DFT results

Compound; Space group; System; Method; Remark; Result; lab value
CdS2SeZn2; Cm; -; SG4; -; "calculated widest gap near the Fermi level 1.182 eV; calculated gap between filled and empty levels 1.182 eV"; -
LaAuGaAl2; Imm2; (100) surface, 4.3 Å film; PET-OMat-S (machine-learned potential); -; surface energy 1.05 J/m2; -
CaMn2NP; -; (100) thin film, thickness ≈ 7 Å, indices referred to the ordered cell, Fe substituted for the outermost Mn; HSE; -; largest spin moment on one atom 2.819 μB; -
Zn6S5Se; P31m; -; HSE; -; calculated smallest direct gap 3.140 eV; -
Cl4Cs2I2Te; I4/mmm; -; HSE; -; calculated band gap 2.31 eV; -
NbRh5; Cmmm; (100) facet, 3.8-Å-thick slab; PET-OMAD-S (machine-learned potential); -; surface energy 2.56 J/m2; -
HfK2O6Ta; Fm-3m; neutral V_Hf defect, relative to the pure elements, supercell of 40 atoms; HSE; doubtful: it includes the strain energy of another functional's geometry; defect formation energy 21.80 eV; -
Mo8TaTi3; Immm; -; HSE; -; density of states within about 0.4 eV of the Fermi level 0.580 states/eV per atom; -
Rb2Ag2ZrSe2Te2; C2; neutral Rb vacancy, 36-atom cell, from the pure elements; r2SCAN+rVV10; doubtful: it includes the strain energy of another functional's geometry; defect formation energy 3.32 eV; -
Ba2O6ScTa; Amm2; neutral Ta_i defect, calculated in a cell of 30 atoms; r²SCAN; -; largest shift of a host atom 2.880 Å; -
Br3HgRb; C2/m; (001) facet, 5.1-Å-thick slab; HSE; -; calculated smallest direct gap 4.101 eV; -
ZrNiCuAl; F-43m; Ga substituting for Al, 1 in 8; r2SCAN+rVV10+SOC; -; density of states within about 0.4 eV of the Fermi level 0.438 states/eV per atom; -
HgLaPd; P31m; neutral Hg_Pd defect (next to 6 Hg and 3 La), relative to the pure elements, supercell of 27 atoms; PET-OMat-S (machine-learned potential); -; defect formation energy 0.92 eV; -
Co3Ga4Ir; Pmmm; -; GGA-PBEsol; -; volume 12.1 Å³/atom; -
Ir4SiZn3; I4/mmm; neutral Ir_Zn defect (14-fold site), calculated in a cell of 32 atoms; r²SCAN; -; "mean outward shift of the defect site's first shell of neighbours 0.015 Å; largest shift of a host atom 0.101 Å"; -
BSe3Te4Y8; R-3m; I_Te defect (site 1 of 2), 1 in every 8 substituted; GGA-PBEsol; -; substitution energy 0.31 eV; -
FeGeOSe; Pca21; ultrathin sheet, 2-layer; rVV10; not the ground state; net moment 1.00 μB/atom; -
Cl3FRb2V; Immm; (100) facet, 8.4-Å-thick slab; AM05; "not the ground state; doubtful"; work function 2.02 eV; -
C2GaPZr4; P-6m2; Hf_Zr defect (site 2 of 2), Hf doping level: 25%; r²SCAN; -; density of states within about 0.4 eV of the Fermi level 0.347 states/eV per atom; -
AlIn3N5Sc; Imm2; (100) facet, 6.9-Å-thick slab; r²SCAN; -; surface energy 1.53 J/m2; -
AuGaSe2; P42/m; (101) facet, 13.2-Å-thick slab; HSE; -; "mean distance to the nearest neighbour 2.396 Å; distance between the film's outermost nuclei 12.89 Å; shortest distance between two atoms 2.249 Å"; -
TiRhAs; F-43m; -; r²SCAN; -; volume 16.8 Å³/atom; TiRhAs (Pnma): volume = 14.88 Å³/atom (diffraction)
InPt3; C2/m; Sn_In defect, 1 in every 8 substituted; r²SCAN; -; "lattice constant a 5.781 Å; lattice constant b 5.783 Å; lattice constant c 8.304 Å; mean distance from the doped site to its 12 nearest neighbours 2.842 Å; change in volume per atom 0.081 %"; -
Pd7PtRu; Imm2; -; PET-OMat-S (machine-learned potential); -; "transverse speed of sound in a polycrystal 2.116 km/s; elastic Debye temperature 286.1 K"; -